DFT results

w-BN [P63mc, no. 186], (11-20) slab, 7.6 Å thin film by PBEsol => γ_surf 2.54 J/m^2
monoclinic Hf4Ti3IrSi8 [Pm, no. 6], neutral Hf-on-Ti antisite defect (site 1 of 3), relative to the pure elements, supercell of 32 atoms by PBEsol => defect formation enthalpy ΔH_f -0.04 eV
CuZr2, thin film exposing the (001) face, approximately 11 Å thick, with Ti on the outermost Zr sites by r2SCAN => WF 4.01 eV
rhombohedral InAlO3 [R32, no. 155], Sc-for-In substitution, 1/8 substitution by PBE => substitution energy -4.95 eV
rhombohedral CuZnSe2 [R3m, no. 160] by PBE => Debye temperature from elastic constants 210.1 K
orthorhombic Cu2MnGeS4 [Pmn21, no. 31] by r2SCAN => a-axis lattice constant 7.569 Å, length of lattice vector b 6.466 Å, unit-cell edge length c 6.216 Å, theoretical density 4.180 g/cc, ⟨d_NN⟩ 2.274 Å, Ge–neighbour distance averaged over the 4 closest atoms 2.246 Å [experimental value: a = 7.635, b = 6.527, c = 6.244 Å (single crystal, 293 K, single-crystal X-ray diffraction, on the paper's own axes), density = 4.11 g/cm³ (orthorhombic, X-ray density)]
CoAl2 [P-3m1] by LDA => DOS within ~0.4 eV of E_F 0.682 states/eV per atom, spin polarisation of the electronic states near the Fermi level -6.64 %, max. atomic spin moment m_s 0.306 μB
Hf2SnPbSi4O16 [Imm2] by PBE => mean atomic volume 10.4 Å^3/atom